Calculated properties

According to r2SCAN, Ag$_{6}$CuF$_{8}$ in C2/m has a cell volume per atom of 14 Å³/atom. At the r2SCAN level, Zr$_{2}$RhIrBi$_{2}$ in Pm shows a cell volume per atom of 22 Å³/atom. At the r2SCAN level, Mg$_{2}$Pd$_{9}$Sb in P4/mmm shows a cell volume per atom of 16 Å³/atom. At the r2SCAN level, BaSr$_{4}$Mg in P4/mmm shows a cell volume per atom of 52 Å³/atom. At the r²SCAN+rVV10 level, Cs$_{2}$K$_{3}$TlBr$_{6}$ in C2/m shows a cell volume per atom of 39 Å³/atom. At the r2SCAN level, Zr$_{3}$FeRu$_{2}$ in P4/mmm shows a cell volume per atom of 17 Å³/atom. According to r²SCAN+rVV10, Mg$_{2}$CdSnCl$_{8}$ in P2/m has a cell volume per atom of 24 Å³/atom. At the r2SCAN level, Sc4TeSe in P21/m shows a cell volume per atom of 22 Å³/atom. According to r2SCAN, Sc$_{7}$Rh$_{2}$Bi$_{2}$ in Imm2 has a cell volume per atom of 23 Å³/atom. According to r²SCAN+rVV10, Ag$_{8}$GeTe$_{6}$ in P1 has a cell volume per atom of 26 Å³/atom. At the r2SCAN level, Ca$_{2}$Pt$_{9}$Al$_{16}$ in Immm shows a cell volume per atom of 17 Å³/atom. According to r2SCAN, Y$_{6}$SiAs$_{2}$S$_{3}$ in C2/m has a cell volume per atom of 23 Å³/atom. At the r2SCAN level, Nb$_{5}$GaSi$_{2}$ in I4/mcm shows a cell volume per atom of 16 Å³/atom. At the r2SCAN level, CrPd$_{8}$ in I4/mmm shows a cell volume per atom of 15 Å³/atom. At the r2SCAN level, YbAg$_{2}$ in Imma shows a cell volume per atom of 22 Å³/atom. When it is measured, the volume is 22.93 Å³/atom (diffraction). According to r²SCAN+rVV10, C$_{28}$H$_{32}$N$_{6}$ in P$\bar{1}$ has a cell volume per atom of 9 Å³/atom. At the r2SCAN level, NbBaF6 in C2/m, #12 shows a cell volume per atom of 15 Å³/atom. At the r²SCAN+rVV10 level, C13H24ClNO in P-1 shows a cell volume per atom of 8 Å³/atom. According to r2SCAN, Y(CO$_{3}$)$_{2}$ in I$\bar{4}$2d has a cell volume per atom of 12 Å³/atom. According to r2SCAN, CoRh$_{3}$Ga$_{4}$ in P4/mmm has a cell volume per atom of 13 Å³/atom. According to r2SCAN, AgInGa$_{2}$ in C2/m has a cell volume per atom of 20 Å³/atom. According to r2SCAN, MoPd9Cu2 in P4/mmm has a cell volume per atom of 14 Å³/atom. According to r2SCAN, langasite-type Sr$_{3}$Ga$_{3}$TaSi$_{2}$O$_{14}$ has a cell volume per atom of 13 Å³/atom. As measured, Sr3Ga3TaSi2O14 (P321) has a volume of 13.15 Å³/atom (diffraction). At the r2SCAN level, Ti2NiSi2 in P4/mbm shows a cell volume per atom of 14 Å³/atom. At the r²SCAN+U level, LiCo(PO$_{4}$)F in P$\bar{1}$ shows a cell volume per atom of 11 Å³/atom. At the r²SCAN+rVV10 level, Ce$_{7}$FeBr$_{12}$ in R$\bar{3}$ shows a cell volume per atom of 34 Å³/atom. At the r2SCAN level, Lu2GeO5 in Pnma shows a cell volume per atom of 12 Å³/atom. According to r2SCAN, Mg6PtAu in R-3m has a cell volume per atom of 18 Å³/atom. According to r²SCAN+rVV10, FrLiCdPo$_{2}$ in I$\bar{4}$m2 has a cell volume per atom of 36 Å³/atom. According to r2SCAN, IrAu$_{2}$Zn$_{6}$ in C2/m has a cell volume per atom of 15 Å³/atom. At the r2SCAN level, VPtGe in P2$_{1}$/m shows a cell volume per atom of 15 Å³/atom. According to r2SCAN, Mg$_{2}$Al$_{3}$TiS$_{8}$ in R$\bar{3}$m has a cell volume per atom of 19 Å³/atom.